PBEsol gives the (100) ordered Zr0.5Ti0.5O2 surface [C2/m] (6.1 Å film) an ionization potential of 7.64 eV.
PBEsol gives Mo substituting for Re in hcp Re [P63/mmc] (1 in 36) a density of states within about 0.4 eV of the Fermi level of 0.845 states/eV per atom.
SevenNet-l3i5 (machine-learned potential) predicts that FeCo2Ni [P4/mmm] has an elastic constant C44 of 160.3 GPa.
PBE predicts that ordered Zr0.5Ti0.5N [Pmmn] has a density of states within about 0.2 eV of the Fermi level of 0.372 states/eV per atom.
PBEsol predicts that the neutral V_{Ge} defect in ZnGeO3 ilmenite (40-atom cell, from the pure elements) has a defect formation energy of 10.44 eV.
vdW-DF-cx gives TiBr4 [P2/c] (remark: doubtful) a hole mass (harmonic mean over directions) of 0.825 m_e.
HSE06 predicts that the (11-20) B3BiAsSb surface [P3m1] (7.3 Å film) has a theoretical smallest direct gap of 1.278 eV.
In experiments on unstrained KI (rocksalt, Fm-3m), the band gap is 6.2 eV. LDA predicts that KI [Immm] (under -2.25% of biaxial strain in the (110) plane) has a theoretical widest gap near the Fermi level of 3.687 eV and a theoretical gap between filled and empty levels of 3.687 eV.